DFT results

Compound, Space group, Functional, Atomic volume [Å^3/atom], lab value
ordered In0.5Al0.5P0.5Sb0.5, "P3m1, no. 156", PBE, 28, -
ordered Si0.5Ge0.5, "P2_1, no. 4", r2SCAN, 20, -
AlGa2As3, "Pm, no. 6", PET-OMat-S (machine-learned potential), 24, -
zinc-blende GeC, -, GFN1-xTB (tight binding), 12, -
GeSeS, "Ima2, no. 46", PBE+D3(BJ), 27, -
CuBiSeO, "P4/nmm, no. 129", SevenNet-0 (machine-learned potential), 18, -
ordered GaSb0.75As0.25, "P-43m, no. 215", SevenNet-0 (machine-learned potential), 28, -
ordered Cd0.5Zn0.5S0.5Se0.5, "Pmm2, no. 25", PBE+U, 25, -
PtRbCsCl3Br3, "R3m, no. 160", PBE, 34, -
MnP-type IrSi, Pnma, MACE-MPA-0 (machine-learned potential), 14, volume 13.99 Å³/atom (diffraction)
ordered BaZr0.5Ti0.5O3, "P4/mmm, no. 123", r2SCAN, 14, -
ScKO2, "R-3m, no. 166", LDA, 13, -
ordered Sn0.375Si0.625, "P-43m, no. 215", GFN1-xTB (tight binding), 26, -
ordered W0.75Mo0.25, "Immm, no. 71", PET-MAD-S 1.6 (machine-learned potential), 16, -
AlIn2P2As, "I-4m2, no. 119", GFN1-xTB (tight binding), 25, -
MnVC, "I-4m2, no. 119", MACE-MPA-0 (machine-learned potential), 10, -
HfGe5N4O6, "Cm, no. 8", PBEsol, 11, -
Cs3TeF, "Pm-3m, no. 221", PBE, 41, -
LiZrSiAs, "P4/nmm, no. 129", MACE-MPA-0 (machine-learned potential), 17, -
Ca2Au2Pb, P4/mbm, PET-MAD-S 1.6 (machine-learned potential), 25, "volume 24.72 Å³/atom (293 K, diffraction)"
rhombohedral BiI3, -, MACE-MPA-0+D3(BJ) (machine-learned potential), 42, volume 42.23 Å³/atom (diffraction)
InGaAl2P3As, Cm, PBE, 23, -
Ti5ZrN6, "C2/m, no. 12", r2SCAN+rVV10, 10, -
Na2PtH4, I4/mmm, r2SCAN, 13, volume 13.49 Å³/atom (diffraction)